Crystal	Space group	System	Functional	Remark	Result	lab value
PtNiGeSi	P2₁, monoclinic	-	GGA-PBE	-	formation energy -0.3 eV/atom	-
Sr₄ScMn₂O₉	Fmm2, orthorhombic	-	PBE+U	-	net magnetization 0.4 Bohr magnetons per atom	-
β-Si3N4	P63/m	started as P63/m	DFT-LDA	-	formation energy -1.4 eV/atom	formation enthalpy = -828 kJ/mol (powder, 298.15 K, fluorine combustion calorimetry)
ScBN2	P4/mmm	-	HSE	-	calculated band gap 0.0 eV	-
HfZrTi2O8	C222	+1.6% uniaxial strain along [001]	GGA-PBEsol	doubtful	orientationally averaged effective hole mass (harmonic average) 2.505 m0	-
HfSiO4	P-4m2	-	GGA-PBE	doubtful	calculated band gap 2.2 eV	HfSiO4 (amorphous): band gap = 6.0 eV
ZnGe2O5	P-1	-	LAK	doubtful: it includes the strain energy of another functional's geometry	formation energy -1.8 eV/atom	-
WMo	Cmmm, orthorhombic	(010)-plane biaxial strain: +3%	GGA-PBE	-	mean atomic volume 16 A^3/atom	-
CuAg7O4	R-3m	-	GGA-PBE	doubtful: the gap is so narrow that the bands may be crossed or inverted	calculated band gap 0.0 eV	-
L12 ScAl₃	-	using the ScGa₃ cell parameters	LAK	-	near-Fermi-level density of states (DOS, window half-width ≈ 0.2 eV) 0.267 states/eV per atom	-
MgS	P6₃mc, hexagonal	(0001)-plane biaxial strain: -2%	PET-OMat-S (machine-learned potential)	-	mean atomic volume 23 A^3/atom	unstrained MgS (Fm-3m): volume = 17.61 Å³/atom (diffraction)
SnSSe	-	isolated sheet, +6% in-plane biaxial strain	PBE+SOC	doubtful	orientationally averaged effective hole mass (harmonic average) 1.960 m0	-